{"compound": "rock-salt SnS", "space_group": "Fm-3m", "method": "DFT (PBEsol)", "longitudinal speed of sound in a polycrystal [km/s]": 4.482, "transverse speed of sound in a polycrystal [km/s]": 2.513, "elastic Debye temperature [K]": 290.1, "experimental value": "SnS (Pnma): longitudinal speed of sound 3715 m/s, or 3.715 km/s (ultrasonic pulse echo), transverse speed of sound 1701 m/s (ultrasonic pulse echo); SnS (orthorhombic layer, Pnma): Debye temperature 300 K (calorimetric, three-dimensional Debye fit over narrow temperature range)"}
{"compound": "GaIn3N4", "space_group": "P3m1", "system": "+1.8% shear strain between [11-20] and [0001]", "method": "DFT (PBEsol)", "energy relative to the unstrained cell [meV/atom]": 0.745, "shear stress [GPa]": 0.925}
{"compound": "MgHg2ZnO4", "space_group": "Pmmm", "system": "at 3 GPa", "method": "WC", "density of states within about 0.2 eV of the Fermi level [states/eV per atom]": 0.158}
{"compound": "PtAuPd2Zn4", "space_group": "Pmmm", "method": "DFT (PBE)", "volume [Å³ per atom]": 14.8}
{"compound": "rhombohedral Cs2PtCl3I3", "space_group": "R3m, No. 160", "method": "DFT (PBE)", "formation energy [eV per atom]": -1.12}
{"compound": "monoclinic Ga5AlP6", "space_group": "Pm, No. 6", "method": "DFT (PBEsol)", "volume [Å³ per atom]": 20.1}
{"compound": "hexagonal Ni4SiGe", "space_group": "P-6m2, No. 187", "method": "DFT (PBEsol)", "density [g/cm³]": 8.415, "mean distance to the nearest neighbour [Å]": 2.324, "lattice constant a [Å]": 3.923, "lattice constant c [Å]": 4.968, "mean distance from the Ni site to its first shell of neighbours [Å]": 2.529}
{"compound": "tetragonal CaPbTi2O6", "space_group": "P4mm, No. 99", "system": "at 2.5 GPa", "method": "DFT (PBE)", "change in volume [%]": -7.559}
{"compound": "LaPb2TaO6", "space_group": "R3", "method": "DFT-LDA", "remark": "doubtful: it includes the strain energy of another functional's geometry", "formation energy [eV per atom]": -2.53}
{"compound": "diamond (C)", "system": "+0.75% biaxial strain in the (111) plane", "method": "DFT (PBE)", "lattice constant a [Å]": 3.590, "density [g/cm³]": 3.447, "mean distance to the nearest neighbour [Å]": 1.547, "shortest distance from C to its first shell of neighbours [Å]": 1.547, "longest distance from C to its first shell of neighbours [Å]": 1.557, "strain normal to the (111) plane [%]": -0.075, "experimental value": "unstrained C (diamond, Fd-3m): a = 3.57 Å (experimental reference value), density 3.51 g/cm³ (type IIa)"}
{"compound": "trigonal GeSi4C", "space_group": "P3m1, No. 156", "system": "+1% biaxial strain in the (0001) plane", "method": "vdW-DF-cx", "calculated band gap [eV]": 0.00}
{"compound": "hexagonal La2O3", "space_group": "P-3m1", "system": "+1.5% biaxial strain in the (0001) plane", "method": "PBE+D3(BJ)", "volume [Å³ per atom]": 16.6, "experimental value": "unstrained La2O3 (Ia-3): volume 18.62 Å³/atom (diffraction)"}
{"compound": "cubic Cd3ZnS4", "space_group": "P-43m, No. 215", "system": "at 4.5 GPa", "method": "DFT-LDA", "volume [Å³ per atom]": 21.4}
{"compound": "rhombohedral CrMn4Co10Ga5", "space_group": "R-3m, No. 166", "method": "DFT (PBE)", "net magnetic moment [μB per atom]": 0.97}
{"compound": "tetragonal SiC3", "space_group": "P-4m2, No. 115", "method": "SCAN", "calculated band gap [eV]": 1.72}
{"compound": "rhombohedral AsMn2SbO6", "space_group": "R3m, No. 160", "system": "+3% biaxial strain in the (0001) plane", "method": "DFT (PBE)", "remark": "doubtful", "energy relative to the unstrained cell [meV/atom]": 15.71}